Calculated properties

In4P3Sb (P3m1); GGA-PBE; theoretical band-gap energy: 0.00 eV
Sr2TiOsS6 (I4/m); MACE-MPA-0 (machine-learned potential) (remark: without LO-TO splitting); ω_max(Γ): 393 cm⁻¹
Mn₂AgAl (P4/mmm), spins alternating (110) planes; r²SCAN (remark: doubtful: it includes the strain energy of another functional's geometry); energy difference ΔE with respect to the ferromagnetically initialised state: 60.99 meV per Mn atom
GaTaCSn (P3m1), at 1.5 GPa; SevenNet-0 (machine-learned potential); atomic volume: 17.6 Å3/atom
cubic La₂O₃ (Ia3̄); HSE06@PBE; theoretical minimum direct band gap: 5.299 eV [lab value: La2O3 (C-form, Ia-3): optical gap 5.6 eV (film, onset of strong absorption, UV absorption edge)]
TiTaW₂Co₁₂ (Amm2), -0.75% biaxial strain in the (001) plane; PET-OMat-S (machine-learned potential); energy relative to the unstrained structure: 2.003 meV per atom; mean biaxial stress (tension positive): -3.701 GPa
rutile VO₂; GGA-PBEsol; atomic volume: 9.6 Å3/atom [lab value: volume 9.77 Å³/atom (diffraction)]
CaCoSO (Cmcm); MACE-MPA-0 (machine-learned potential); bulk modulus: 76 GPa